Pb5P3O12I (P63/m) by DFT (r2SCAN) (remark: has imaginary modes) -> electronic contribution to the dielectric constant 4.40, index of refraction (n) 2.10, refractive index anisotropy (Δn) 0.031, R (below Eg) 0.126, electronic part of the polarisability (αel) 42.9 Å³ per formula unit, wavenumber of the highest-lying longitudinal polar phonon 1087 1/cm
AuAsOS (P21) by hybrid DFT (HSE06) -> electronic contribution to the dielectric constant 4.84, index of refraction (n) 2.20, refractive index anisotropy (Δn) 0.223, R (below Eg) 0.141, electronic part of the polarisability (αel) 12.3 Å³ per formula unit
hexagonal La2O2S (P-3m1) by hybrid DFT (HSE06) -> electronic contribution to the dielectric constant 4.60, index of refraction (n) 2.14, refractive index anisotropy (Δn) 0.014, R (below Eg) 0.132, electronic part of the polarisability (αel) 12.9 Å³ per formula unit; vs experimental value: electronic permittivity 4.67, refractive index 2.2 (hexagonal, single crystal)
La4N2S3 (Pnnm) by DFT (r2SCAN) -> electronic contribution to the dielectric constant 6.32, ε_ion 13.0, index of refraction (n) 2.51, refractive index anisotropy (Δn) 0.056, R (below Eg) 0.186, electronic part of the polarisability (αel) 32.8 Å³ per formula unit
C22H22MnN8O6S2 (P-1) by hybrid DFT (HSE06) -> electronic contribution to the dielectric constant 2.63, index of refraction (n) 1.62, refractive index anisotropy (Δn) 0.122, R (below Eg) 0.056, electronic part of the polarisability (αel) 53.1 Å³ per formula unit
CdZnO2 (Cmc21) by DFT (r2SCAN) -> electronic contribution to the dielectric constant 5.99, ε_ion 6.69, index of refraction (n) 2.45, refractive index anisotropy (Δn) 0.093, R (below Eg) 0.176, electronic part of the polarisability (αel) 7.69 Å³ per formula unit
Cd(C2H6OS)2(SCN)2 (P-1) by hybrid DFT (HSE06) -> electronic contribution to the dielectric constant 2.79, index of refraction (n) 1.67, refractive index anisotropy (Δn) 0.204, R (below Eg) 0.063, electronic part of the polarisability (αel) 28.7 Å³ per formula unit
wadsleyite (Mg2SiO4) (Imma) by DFT (r2SCAN) -> electronic contribution to the dielectric constant 2.87, ε_ion 4.75, index of refraction (n) 1.70, refractive index anisotropy (Δn) 0.015, R (below Eg) 0.067, electronic part of the polarisability (αel) 6.17 Å³ per formula unit; vs experimental value: refractive index 1.702 (beta, mean index of birefringent phase); Mg2SiO4 (forsterite, Pnma): size of the birefringence 0.035 (at 589 nm)
MoGd2O6 (I41/acd) by r2SCAN and HSE06 -> electronic contribution to the dielectric constant 4.12, ε_ion 11.3, index of refraction (n) 2.03, refractive index anisotropy (Δn) 0.002, R (below Eg) 0.116, electronic part of the polarisability (αel) 14.6 Å³ per formula unit
Y4GeO8 (Pnma) by DFT (r2SCAN) -> electronic contribution to the dielectric constant 3.76, ε_ion 9.59, index of refraction (n) 1.94, refractive index anisotropy (Δn) 0.064, R (below Eg) 0.102, electronic part of the polarisability (αel) 20.1 Å³ per formula unit; vs experimental value: Y4GeO8 (phase not stated): refractive index 1.887
Hf3GeO8 (I-42m) by hybrid DFT (HSE06) -> electronic contribution to the dielectric constant 4.27, index of refraction (n) 2.07, refractive index anisotropy (Δn) 0.067, R (below Eg) 0.121, electronic part of the polarisability (αel) 16.2 Å³ per formula unit
TlAlF4 (C2/c) by DFT (r2SCAN) -> electronic contribution to the dielectric constant 2.77, index of refraction (n) 1.66, refractive index anisotropy (Δn) 0.110, R (below Eg) 0.062, electronic part of the polarisability (αel) 7.23 Å³ per formula unit, wavenumber of the highest-lying longitudinal polar phonon 767 1/cm